According to DFT (r2SCAN), Br5Cs2OTa (I4mm) (under 3 GPa pressure) has a cell volume per atom of 29.7 Å3/atom.
At the DFT (PBEsol) level, Ag3BiSe4 (I-42m) (biaxial ε_∥ = -1.2%, (001) plane) shows a cell volume per atom of 27.2 Å3/atom.
At the MACE-MPA-0 (machine-learned potential) level, CaO6Sn2Sr (P4/mmm) shows a cell volume per atom of 13.7 Å3/atom.
According to PET-OMat-S (machine-learned potential), CoS5U2 (C2/c) (biaxial ε_∥ = +4.5%, (001) plane) has a cell volume per atom of 19.8 Å3/atom.
At the DFT (PBEsol) level, MnAu6Ag2 (C2/m) shows a cell volume per atom of 16.6 Å3/atom.
According to DFT (PBEsol), triclinic CaGe2O5 (under 6 GPa pressure) has a cell volume per atom of 11.0 Å3/atom. When CaGe2O5 (P-1) at ambient pressure is measured, the volume is 11.35 Å³/atom (diffraction).
At the PET-OMat-S (machine-learned potential) level, N2Sc3Sn2Ti (P3m1) shows a cell volume per atom of 16.4 Å3/atom.
At the PET-OMAD-S (machine-learned potential) level, As4H4In4KRb3 (R3m) shows a cell volume per atom of 25.5 Å3/atom.